DFT results

Crystal  Symmetry  System  Method  Remark  Volume [Å³/atom]  experiment
Cu5NiSn2  Amm2  -2% (010) biaxial strain  DFT (PBEsol)  -  13.4  -
Li2ClF  P4/mmm  -  DFT (PBE)  -  13.2  -
Cd6S3SeTe2  P3m1  +4.5% (0001) biaxial strain  DFT (PBE)  -  31.4  -
Sr2HfZrO6  P4/m  -  MACE-MPA-0+D3(BJ) (machine-learned potential)  -  13.9  -
Fe3Co3Ni4  P4mm  -  SevenNet-0 (machine-learned potential)  -  10.9  -
wurtzite CdS  P6_3mc  -2.4% strain applied along the [0001] axis  DFT (PBEsol)  -  24.5  unstrained CdS (P63mc): volume = 25.12 Å³/atom (diffraction)
MnPtCu  P3m1  -  DFT (PBEsol)  not the ground state  13.4  -
Rb2PtH6  Fm-3m  -  vdW-DF  -  18.1  -
YPtSn  F-43m  -  DFT (PBEsol)  -  23.6  -
In4AsSb3  Cmmm  -  DFT (PBE)  -  27.0  -
A15 Ta3Sn  -  -1.2% (001) biaxial strain  DFT (PBEsol)  -  18.0  unstrained Ta3Sn (Pm-3n): volume = 18.36 Å³/atom (diffraction)
ordered Ge0.25Si0.75  Imm2  -  GFN1-xTB (tight binding)  -  22.6  -
Sn7ZnO8  Pmm2  -  PET-OMat-S+D3(BJ) (machine-learned potential)  -  17.2  -
Pb4SSeTe2  C2/m  -  DFT (PBEsol)  -  30.1  -
Fe6Ga2C  P4/mmm  -1.2% biaxial strain in the (100) plane  PET-OMat-S (machine-learned potential)  -  11.1  -
Dy4Ni13C4  Cmmm  -  DFT (PBE)  -  12.9  -